Computed values

cubic perovskite RbFeF₃ by PET-OMat-S (machine-learned potential) (remark: not the ground state) → K0 63 GPa
SbBiSe₂Te (space group R3m, #160) by PBE+D3(BJ) (remark: without LO-TO splitting) → highest-frequency Γ mode without LO–TO splitting 177 cm^-1; vs measured: highest zone-centre phonon = 186.6 cm⁻¹ (5 K, polarised Raman scattering)
Zr2TaNbN4 (space group Pmm2), -1% biaxial strain in the (001) plane by PBEsol → D(E) averaged from about 0.2 eV below to about 0.2 eV above EF 0.317 states/eV per atom, energy relative to the unstrained structure 4.633 meV/atom, average in-plane stress (σxx + σyy)/2 (tensile > 0) -6.561 GPa
Ni₄SiGe₃ (space group Pm, #6) by PBE → D(E) averaged from about 0.2 eV below to about 0.2 eV above EF 0.289 states/eV per atom
Sr₃Fe₂O₅ (strontium iron oxide) (space group Immm, #71) by MACE-MPA-0 (machine-learned potential) → volume per atom 15.2 Å³ per atom
Hf₂SnSiO₈ (space group I4̄m2, #119), (100) in-plane biaxial strain of -2% by PBE → cell length c 6.289 Å, volumetric mass density 7.372 g cm⁻³, mean distance to the closest neighbouring atom 1.831 Å, smallest first-neighbour distance of hafnium 2.033 Å, longest Hf–neighbour distance in the first coordination sphere 2.227 Å, lattice strain Δd/d0 of the (100) planes 1.453 %
TiCrC₂ (titanium chromium carbide) (space group R3̄m, #166), (112̄0) in-plane biaxial strain of -0.75% by PBEsol → calculated band-gap energy 0.00 eV
Pb₂MgMoO₆ (lead magnesium molybdenum oxide) (space group I4/m, #87), (001) in-plane biaxial strain of -3% by PBE → effective mass of electrons 1.11 mₑ
CdHgS2 (space group R3m), -2.4% biaxial strain in the (0001) plane by Stillinger-Weber (force field) → volume per atom 24.2 Å³ per atom
NiAu2InSn (space group P3m1) by PBEsol → D(E) averaged from about 0.2 eV below to about 0.2 eV above EF 0.430 states/eV per atom
Ta2Nb2WC5 (space group R-3m), -1% biaxial strain in the (0001) plane by PBEsol → lattice strain Δd/d0 of the (0001) planes 0.837 %
Al₈Te₂Se₃S₃ (space group Cm, #8) by vdW-DF-cx → effective mass of electrons 0.46 mₑ
Al₄P₃As (space group I4̄2m, #121), (001) in-plane biaxial strain of -0.5% by PBEsol → total (electronic + ionic) dielectric constant 10.8
HfSn3C4 (space group P-43m) by PBE → volume per atom 16.4 Å³ per atom
VSSe, sheet, on the lattice of TiSSe by PBEsol (remark: doubtful) → vacuum work function 5.23 eV
HfMoN₂ (hafnium molybdenum nitride) (space group P3̄m1, #164), P3̄m1 site ordering, fraction of unlike pairs = 8% by LDA → D(E) averaged from about 0.4 eV below to about 0.4 eV above EF 0.417 states/eV per atom